Computed values

With PET-OMat-S (machine-learned potential), we obtain for YScIn2N4 [Fmmm] a V/N of 13.1 Å³/atom.

Calculations on Ti3MoSi3Ge [Pm] (biaxial ε∥ = -1.5%, (001) plane) with GGA-PBE yield a V/N of 14.8 Å³/atom.

With GGA-PBEsol, we obtain for Sn2GePb [Pmm2] a V/N of 33.0 Å³/atom.

Calculations on Tl5Te3 [I4/mcm] (+1% biaxial strain in the (100) plane) with GGA-PBEsol yield a V/N of 31.0 Å³/atom. Experimentally, unstrained Tl5Te3 (I4/mcm) has a volume of 31.37 Å³/atom (diffraction).

With GGA-PBE, we obtain for Fe3Pt2Co3 [P-4m2] a V/N of 12.6 Å³/atom.

With MACE-MPA-0 (machine-learned potential), we obtain for ZrWN2 [P-3m1] a V/N of 11.2 Å³/atom.

Calculations on CoW2Ge3Si3 [I4mm] with PET-OMat-S (machine-learned potential) yield a V/N of 14.1 Å³/atom.

With DFT-LDA, we obtain for aluminum phosphate [P2_1] a V/N of 13.4 Å³/atom. In the lab, AlPO4 (P3121) shows a volume of 12.89 Å³/atom (diffraction).

Calculations on Na4B2O5 [C2/c] with PET-MAD-S 1.6 (machine-learned potential) yield a V/N of 11.1 Å³/atom. As measured, it has a volume of 11.42 Å³/atom (diffraction).

Calculations on alpha-titanium with AM05 yield a V/N of 16.8 Å³/atom. Experiment gives it a volume of 17.66 Å³/atom (diffraction).

Calculations on W2Mo2S3Te5 [Pm] (-1.5% uniaxial deformation along [100]) with PET-MAD-S 1.6+D3(BJ) (machine-learned potential) yield a V/N of 22.8 Å³/atom.

Calculations on WMoSe2Te2 [P3m1] with rVV10 yield a V/N of 23.9 Å³/atom.

Calculations on orthorhombic LaScO3 [Pnma] with SevenNet-0 (machine-learned potential) yield a V/N of 13.6 Å³/atom. In experiments on it, the volume is 13.31 Å³/atom (diffraction).

Calculations on Ta2TiSi6 [C222] with GGA-PBEsol yield a V/N of 14.2 Å³/atom.

Calculations on AuInSe2 [P3m1] with AM05 yield a V/N of 28.0 Å³/atom.

Calculations on V2Al [P4_2/mnm] with MACE-MPA-0 (machine-learned potential) yield a V/N of 13.9 Å³/atom.